Formula, Symmetry, System, Functional, Remark, Result, experiment
trigonal Mo1 S1 Te3 W1, #156, +1% uniaxial strain parallel to [11̄00], rVV10, without LO-TO splitting, highest zone-center phonon 358 cm⁻¹, -
GeSSe, P3m1, -, PBE+D3(BJ), -, formation energy -0.26 eV per atom, -
kyanite (Al2SiO5), P-1, -, HSE06@PBE, -, computed band gap 7.60 eV, "band gap = 9.4 eV (kyanite, 300 K, normal-incidence specular reflectance)"
cubic lutetium disilicate, #227, "+1% strain along the [110] axis, no transverse cell relaxation", HSE06@PBE, -, computed smallest direct gap 7.323 eV, "unstrained Lu2Si2O7 (C2/m): optical gap = 7.15 eV (10 K, exciton peak in synchrotron VUV luminescence excitation)"
C2Si3, C2/m, -, PET-OMat-S (machine-learned potential), -, volume 12.3 Å³ per atom, -
orthorhombic Bi1 Sn1, #64, -2.25% uniaxial strain parallel to [010], DFT-PBE, -, volume 30.1 Å³ per atom, -
tetragonal Co1 Rh1, #123, pressurized to 3 GPa, DFT-PBE, -, lattice constant a 2.648 Å; lattice constant c 10.66 Å; density 10.79 g/cm³; mean distance to the nearest neighbour 2.535 Å; shortest distance from Rh to its first shell of neighbours 2.601 Å; longest distance from Rh to its first shell of neighbours 2.695 Å, -
orthorhombic strontium titanium oxide, #38, -, DFT-PBE, -, computed smallest direct gap 2.514 eV, "SrTiO3 (cubic perovskite): smallest direct gap = 3.75 eV (298 K, Gamma-Gamma)"
TaVO5, Pm, at 1.5 GPa, DFT-PBE, -, volume 12.6 Å³ per atom, TaVO5 (Pnma) at ambient pressure: volume = 16.19 Å³/atom (diffraction)
tetragonal Fe1 Mn1 Ni6, #123, (110) in-plane biaxial strain of -1.5%, DFT-PBEsol, -, "density of states within about 0.4 eV of the Fermi level 0.905 states/eV per atom; spin polarisation near the Fermi level -17.19 %; largest spin moment on one atom 3.118 μB; energy relative to the unstrained cell 6.876 meV/atom; mean in-plane stress, positive in tension -6.639 GPa", -
antifluorite dimagnesium plumbide, -, -, DFT (r2SCAN), -, melting point 887.9 K, melting point = 550 °C (cubic)
CuAu-ordered Ga2AsSb, P-4m2, -, DFT (r2SCAN), -, shear modulus (Hill average) 39.74 GPa; Young's modulus (Hill average) 98.08 GPa; elastic constant C11 121.1 GPa; elastic constant C12 20.25 GPa; elastic constant C13 42.55 GPa, -
trigonal Mo1 S4 Se4 W3, #156, +1.2% uniaxial strain parallel to [11̄00], PBE+D3(BJ), doubtful, electron effective mass 0.60 electron masses, -
tetragonal Ag1 Br2 Cu1, #115, keeping the AgCuCl₂ lattice, hybrid DFT (HSE06), -, computed smallest direct gap 2.483 eV, -
GaAlAs2, P1, P1 order, SevenNet-l3i5+D3(BJ) (machine-learned potential), -, formation energy -0.38 eV per atom, -
Cr2O3, R-3c, -0.75% uniaxial strain along [0001], DFT-PBEsol, -, magnetic moment 0.00 μB per atom, -